Calculated properties

BCT-ZnO / r2SCAN+D3(BJ) / average volume per atom 12.2 Å³ per atom [observed: ZnO (P63mc): volume = 11.90 Å³/atom (293 K, diffraction)]
BaZnAsH in P3m1 / AM05 / average volume per atom 20.3 Å³ per atom
Nb2Os3Sn2 in R3m / GGA-PBEsol / average volume per atom 17.6 Å³ per atom
CsKCa2As2 in P4mm / PET-OMAD-S+D3(BJ) (machine-learned potential) / average volume per atom 32.2 Å³ per atom
Mg5CdSe6 in Cm / PET-OMat-S (machine-learned potential) / average volume per atom 27.4 Å³ per atom
TiNbRu2 in C2/m / GAM / average volume per atom 15.3 Å³ per atom
karrooite (MgTi2O5) in Cmcm / PET-OMat-S+D3(BJ) (machine-learned potential) / average volume per atom 11.5 Å³ per atom [observed: volume = 11.37 Å³/atom (diffraction)]
ZrTi2Ni3Si3 in P3m1, +1.5% equibiaxial strain in (0001) / MACE-MPA-0 (machine-learned potential) / average volume per atom 15.4 Å³ per atom
BaGa5 in P6/mmm / OFR2 / average volume per atom 21.7 Å³ per atom
KNa2H3 in Immm / LDA / average volume per atom 15.9 Å³ per atom
Ga2O3 in Ia-3, at a pressure of 6 GPa / GFN1-xTB (tight binding) / average volume per atom 10.3 Å³ per atom [observed: Ga2O3 (C2/m) at ambient pressure: volume = 10.44 Å³/atom (273 K, diffraction)]
SnCl2 in C2/m / rVV10 / average volume per atom 27.7 Å³ per atom [observed: SnCl2 (Pnma): volume = 26.49 Å³/atom (diffraction)]